Simulation summary

compound & symmetry & system & theory & remark & result & lab value \\
\hline
dhcp palladium & - & - & LAK & - & mean atomic volume 16.4 Å³/atom & Pd (Fm-3m): volume = 14.71 Å³/atom (diffraction) \\
NaCoO2 & Pmmn & - & DFT-r2SCAN & doubtful: it includes the strain energy of another functional's geometry & relative energy E$_{rel}$ (reference: R-3m structure) 186.4 meV atom⁻¹ & - \\
titanium monosulphide (TiS) & R-3m & - & DFT-PBEsol & doubtful: it includes the strain energy of another functional's geometry & formation energy per atom -1.50 eV atom⁻¹ & TiS (P63/mmc): formation enthalpy = -1.41 eV/atom (298 K) \\
GaAl$_2$P$_3$ & P3m1 & (0001) plane strained biaxially by -2.4% & RPBE & - & harmonic mean of the directional hole effective masses 0.314 m0 & - \\
TaWMo$_2$ & Cmm2 & - & WC & - & DOS within ~0.2 eV of E$_F$ 0.435 states/eV per atom; ⟨v$_F$⟩ 7.106 10⁵ m/s & - \\
sphalerite (zinc monosulfide) & - & - & DFT-PBEsol & - & Poisson's ratio ν$_H$ in the Hill approximation 0.307; polycrystalline longitudinal elastic wave velocity v$_l$ 5.463 km s⁻¹; polycrystalline transverse sound velocity 2.884 km s⁻¹; Debye temperature from elastic constants 358.2 K & Poisson's ratio = 0.32 (295 K, Voigt-Reuss-Hill average of measured elastic constants), longitudinal speed of sound = 5.38 km/s (sphalerite, isotropic polycrystal average), transverse speed of sound = 2.56 km/s (sphalerite, mean value for mineral), Debye temperature = 315 K (zincblende) \\
21R-carborundum & R3m & [11-20], [1-100] shear strain component = +6.75% & DFT-PBEsol & - & conduction-band effective mass 0.41 m0 & unstrained SiC (α, wurtzite, P63mc): electron mass = 0.6 m_e \\
PHF$_2$ & P2$_1$2$_1$2$_1$ & (001) plane strained biaxially by +1% & r²SCAN+D3(BJ) & - & strain energy -0.302 meV atom⁻¹; mean in-plane stress σ$_∥$ (positive = tensile) 0.306 GPa & - \\
ordered In$_{0.25}$Ga$_{0.25}$Al$_{0.5}$P$_{0.75}$As$_{0.25}$ & Amm2 & Amm2 atomic arrangement with 100% mixed pairs & DFT-PBE & - & total-energy difference E − E(ordered Pmm2) -0.123 meV atom⁻¹ & - \\
SnSi2 & P-3m1 & - & DFT (LDA) & - & DOS within ~0.2 eV of E$_F$ 0.289 states/eV per atom & - \\
Mg4TiSiO8 & P3m1 & - & DFT-PBEsol & - & harmonic mean of the directional hole effective masses 2.875 m0 & - \\
BaCa$_2$PbO & P4/mmm & (100) plane strained biaxially by -0.5% & SevenNet-0 (machine-learned potential) & - & mean atomic volume 27.6 Å³/atom & - \\
copper thiochromite (CuCr$_2$S$_4$) & Fd-3m & pressurized to 1.5 GPa & SevenNet-0 (machine-learned potential) & - & mean atomic volume 16.8 Å³/atom & CuCr2S4 (Fd-3m) at ambient pressure: volume = 16.86 Å³/atom (diffraction) \\
ordered Hf$_{0.75}$Zr$_{0.25}$S$_{1.75}$Se$_{0.25}$ & Cm & uniaxially strained by +1.2% along [010] & PET-OMat-S+D3(BJ) (machine-learned potential) & - & strain energy 1.241 meV atom⁻¹; uniaxial stress (tension positive) 1.480 GPa & - \\
Li$_3$TlTe$_3$ & Pm-3m & (111) plane strained biaxially by +1% & DFT-PBE & - & DOS within ~0.2 eV of E$_F$ 0.440 states/eV per atom; strain energy 0.527 meV atom⁻¹; mean in-plane stress σ$_∥$ (positive = tensile) 0.249 GPa & - \\
Zn$_3$SSe$_2$ & Cmc2$_1$ & - & DFT-r2SCAN & - & lattice parameter along the a axis 11.81 angstrom; lattice constant b 6.812 angstrom; c-axis lattice parameter 6.455 angstrom; ρ 4.940 g/cm3; average distance from each atom to its closest neighbor 2.375 angstrom; minimum first-shell coordination distance d$_{min}$ of S 2.336 angstrom & - \\
tetragonal lead hafnium niobium oxide Pb2HfNbO6 & P4/mmm & P = 5 GPa & SevenNet-l3i5 (machine-learned potential) & - & mean atomic volume 13.8 Å³/atom & - \\
MgCdW2O8 & P2 & - & DFT-PBE & - & conduction-band effective mass 2.24 m0 & - \\
Cd$_2$AsCl & P3m1 & - & CHGNet 0.3.0 (machine-learned potential) & - & lowest ω$_{opt}$(Γ) (< 0 if imaginary) 24.56 1/cm & - \\
AlYO$_3$ & P3m1 & - & DFT (LDA) & - & static k value 14.0 & AlYO3 (phase not stated): static permittivity = 16 (77 K, at 10 GHz) \\
Ta$_4$Ag & I4/mmm & with the lattice vectors of W$_4$Ag & DFT-PBE & - & calculated bandgap 0.00 eV & - \\
BeCd$_2$HgS$_4$ & Pm & - & revPBE & - & harmonic mean of the directional hole effective masses 0.358 m0 & - \\
ordered CdS$_{0.5}$Se$_{0.5}$ & P3m1 & pressurized to 0.5 GPa & DFT-PBEsol & without LO-TO splitting & highest-frequency Γ mode without LO–TO splitting 267 1/cm & - \\
ordered Sc$_{0.5}$In$_{0.25}$Al$_{0.25}$N & P4/mmm & [001] axis strained by -1.5%, remaining dimensions unchanged & PET-OMAD-S (machine-learned potential) & - & strain energy 2.717 meV atom⁻¹; uniaxial stress (tension positive) -5.504 GPa & - \\
In5Cl9 & R-3c & at 1.5 GPa & DFT-PBEsol & doubtful & harmonic mean of the directional hole effective masses 2.542 m0 & - \\
ordered In$_{0.75}$Ga$_{0.25}$N & P3m1 & uniaxially strained by -0.8% along [0001] & DFT-HSE06 & - & calculated minimum direct energy gap 0.890 eV & - \\
spinel trihafnium tetranitride & - & - & DFT-PBEsol & - & ρ 10.76 g/cm3; average distance from each atom to its closest neighbor 2.103 angstrom; lattice parameter along the a axis 9.004 angstrom; average distance from the Hf site to the atoms in its nearest-neighbour shell 2.155 angstrom & Hf3N4 (cubic (c-Hf3N4), I-43d): density = 13.06 g/cm³ \\
HfWO$_5$ & I4mm & pressurized to 10 GPa & GLLB-SC & - & calculated bandgap 3.74 eV & - \\
ordered Al$_{0.4}$Ga$_{0.6}$P & I-4m2 & - & GFN1-xTB (tight binding) & - & mean atomic volume 22.0 Å³/atom & - \\
Mn$_2$Tl$_2$O$_5$ & Cmc2$_1$ & - & DFT-r2SCAN & - & magnetic moment per atom 0.01 μ_B/atom & - \\
La$_4$Zr$_3$O$_{12}$ & R-3 & (0001) plane strained biaxially by -1% & SCAN & - & conduction-band effective mass 1.37 m0 & - \\
NaBiTe$_2$ & P3m1 & - & PW91 & - & harmonic mean of the directional hole effective masses 0.354 m0 & - \\